First-principles data

tetragonal thallium indium ditelluride (space group No. 140), tin at the indium position, 12.5% Sn-doped by LDA => calculated highest occupied to lowest unoccupied eigenvalue gap 0.000 eV
Ba10Bi4O3 (space group No. 139), lead at the bismuth position (9-fold site), 1 in every 8 substituted by r²SCAN+SOC => DOS within ~0.4 eV of EF 0.437 states/eV per atom
BeZnTeSe (space group No. 26) by PET-MAD-S 1.6+D3(BJ) (machine-learned potential) => G_Hill 35.12 GPa, VRH-averaged elastic modulus E 88.07 GPa, highest Γ-point phonon frequency of the simulation cell 481.7 cm^-1, energy of mixing ΔE_mix (reference states: BeZnTe2 and BeZnSe2, both in space group Pmc21) 40.23 meV per atom, VRH Poisson's ratio 0.254, polycrystalline P-wave velocity 4.500 km s⁻¹
W5Mo(100) slab (space group No. 12), thickness t = 9.5 Å by PBEsol (remark: doubtful: this method may have relaxed the cell to another structure than the given one) => surface energy σ 4.34 J m-2
RhNi3(001) slab (space group No. 59), thickness t = 8.8 Å by PBEsol => DOS within ~0.2 eV of EF 1.611 states/eV per atom, spin polarization near the Fermi level -62.44 %, largest atomic spin magnetic moment 0.829 Bohr magnetons
rhombohedral CaC6(10-10) slab, thickness t = 3.7 Å by v2-sregTM => workfunction 4.57 eV
ZrSe2 (zirconium diselenide) (space group No. 187), two-dimensional crystal, thickness of 5 layers by HSE06+D3 => nearest-neighbor distance averaged over all atoms 2.695 Å, thickness excluding van der Waals radii 29.52 Å, mean layer spacing 6.550 Å
Zr4InGeN2 (space group No. 187), neutral nitrogen monovacancy, supercell size: 32 atoms, reference: pure elements by BEEF-vdW (remark: doubtful: it includes the strain energy of another functional's geometry) => E_form 3.91 eV
Y3PBi2 (space group No. 164), neutral yttrium monovacancy (next to 3 Bi and 3 P), supercell size: 24 atoms, reference: pure elements by vdW-DF-cx (remark: doubtful: it includes the strain energy of another functional's geometry) => E_form 4.72 eV
Ti6In2N(10-10) slab (space group No. 164), thickness t = 15.3 Å by r²SCAN => DOS within ~0.2 eV of EF 1.233 states/eV per atom
MgHg2S3 (space group Cmc21) by PBEsol => direction-averaged hole mass mh (harmonic mean) 0.300 m₀, G_Hill 16.11 GPa, VRH-averaged elastic modulus E 44.28 GPa, VRH Poisson's ratio 0.374, polycrystalline P-wave velocity 3.676 km s⁻¹
clinopyroxene magnesium metagermanate by r²SCAN => unit-cell parameter a 9.603 Å, lattice constant b 8.931 Å, cell parameter along the c axis 5.163 Å, conventional-cell β 100.8 degrees; vs measured: a = 9.604, b = 8.937, c = 5.16 Å (298 K, X-ray powder diffraction, on the paper's own axes)
IrPdZnSn (space group I-4m2), (100) surface, 6.2 Å film by PBEsol => workfunction 4.59 eV
ScBiSb2Se6 (space group Cm) by MACE-MPA-0+D3(BJ) (machine-learned potential) => lowest optical phonon frequency at Γ (imaginary shown as negative) 46.02 cm^-1
CaFe2Si2 (space group I4/mmm) by r²SCAN+rVV10 => DOS within ~0.4 eV of EF 0.491 states/eV per atom, spin polarization near the Fermi level 17.15 %, largest atomic spin magnetic moment 2.234 Bohr magnetons
BaSrPtZn (space group No. 160), potassium at the strontium position, 1 in every 7 substituted by AM05 (remark: doubtful: it includes the strain energy of another functional's geometry) => substitutional energy 0.89 eV